First-principles data

compound & symmetry & case & theory & calculated VBM–CBM gap [eV] & experiment \\
\hline
Pu & Fddd & (110) surface, 10.3 Å film & v2-sregTM & 0.00 & bulk Pu (γ, orthorhombic, Fddd): band gap 0 eV (metallic, no gap) \\
LaPdZn2Si & Imm2 & - & GGA-PBEsol & 0.00 & - \\
Ti2Pd2Ag & - & (100)-oriented slab, slab thickness of about 15 Å, indexed in the ordered cell, Pd atoms nearest the surface replaced with Ni & HISS & 0.00 & - \\
(100) La3IrPt surface & No. 12 & 14.2 Å slab & HSE & 0.00 & - \\
(100) YRh2Zn4 surface & No. 136 & 11.0 Å slab & GGA-PBEsol & 0.00 & - \\
Mn2CoAl & P4mm & - & BEEF-vdW & 0.00 & - \\
Ta2WCu & - & (110)-oriented slab, slab thickness of about 9 Å & HISS & 0.00 & - \\
(10-10) Y3PtAu2In3 surface & No. 189 & 6.6 Å slab & HSE & 0.00 & - \\
Ga2SeS & - & two-dimensional crystal & GLLB-SC & 3.71 & - \\
PbMn2I6 & No. 12 & - & r2SCAN+rVV10 & 2.31 & - \\
MgMnRhPt & - & (110)-oriented slab, ~9 Å thick, outermost Mg replaced by Li & HISS & 0.00 & - \\
(001) Rb2K2OBr2 surface & No. 139 & 8.6 Å slab & HSE & 2.31 & - \\
Pd3Au8 & C2/m & - & HISS & 0.00 & - \\
(010) Hf2RuSi2 surface & No. 12 & 8.0 Å slab & HSE & 0.00 & - \\
Al5P4Sb & I-4 & (100) surface, 8.8 Å film & r2SCAN+rVV10 & 0.40 & - \\
Pt6Ga8Si & R-3 & (10-11) surface, 11.7 Å film & r²SCAN & 0.00 & - \\
(001) Nb2Ni7 surface & No. 12 & 17.6 Å slab & r2SCAN+rVV10 & 0.00 & - \\
(0001) BaMn3As3 surface & No. 176 & 10.2 Å slab & GGA-PBEsol & 0.00 & - \\
Ni3In & P63/mmc & (0001) surface, 6.2 Å film & optB88-vdW & 0.00 & bulk Ni3In (P63/mmc): band gap 0 eV (a metal, no gap) \\
(110) Pt2Pd surface & No. 139 & 9.8 Å slab & MS-B86bl & 0.00 & - \\
MnCu3O4 & No. 69 & - & HSE & 0.00 & - \\
YNiAl3 & No. 62 & - & HSEsol & 0.00 & - \\
(010) Ga5PAs3Sb surface & No. 44 & 4.0 Å slab & HSE & 1.70 & - \\
Au7CuAl2 & No. 139 & - & HSE & 0.00 & - \\
NbW2Mo3 & Cmmm & (100) surface, 9.0 Å film & GGA-PBEsol & 0.00 & - \\
(001) Y6Rh5Ga surface & No. 71 & 7.2 Å slab & GGA-PBEsol & 0.00 & - \\
ZrTi3Co4Ge4 & Cm & - & HSE & 0.00 & - \\
(11-20) InAlAsSb surface & No. 160 & 10.8 Å slab & DFT-LDA & 0.66 & - \\
CaIrO3 & Pnma & - & HISS & 0.00 & CaIrO3 (post-perovskite, Cmcm): band gap 0.34 eV (resistivity) \\
KMo3Te3 & No. 176 & - & HSE & 0.00 & - \\
WRh8 & - & (110)-oriented slab, t_film ≈ 11 Å, surface ∥ parent {100}_cubic, outermost Rh → Co & DFT-LDA & 0.00 & - \\
AlIn5P2As3Sb & No. 6 & - & r²SCAN & 0.17 & - \\